- C10H6Br6N2O2 (P-1): rVV10 E_f -0.22 eV per atom
- HfRuGe (Pnma), +0.5% biaxial strain in the (100) plane: HSE06 hybrid DFT near-Fermi-level density of states (DOS, window half-width ≈ 0.4 eV) 0.176 states/eV per atom
- PtNi8 (I4/mmm): PBEsol+DMFT long-time d-shell moment in the paramagnet (maximum over sites) 0.347 μB, highest instantaneous on-site magnetic moment of the d electrons 1.049 μB, mass enhancement m*/m 2.220
- Bi2 Cl1 S3 Sc1 Se1 (Cm), under biaxial strain of +0.75% in the (001) plane: PET-OMat-S+D3(BJ) (machine-learned potential) (remark: doubtful: it relaxed to a cell whose proportions differ from the given one's by over 8%) V/N 23.3 Å3/atom
- C6H23N3NiO7S (P-1): rVV10 V/N 8.1 Å3/atom [experimental value: volume 8.39 Å³/atom (293 K, diffraction)]
- C4H6AuF6N2P (Pa-3), -2% uniaxial deformation along [110]: rVV10 (remark: doubtful) directionally averaged hole effective mass (harmonic mean) 4.762 m_e
- Sc2S3 (discandium trisulfide) (Fddd), -0.8% uniaxial deformation along [001]: DFT (PBEsol) (remark: doubtful) me* 0.41 m_e
- Ag1 N1 O1 Zr1 (P4/mmm), at 5 gigapascals: r2SCAN meta-GGA V/N 12.0 Å3/atom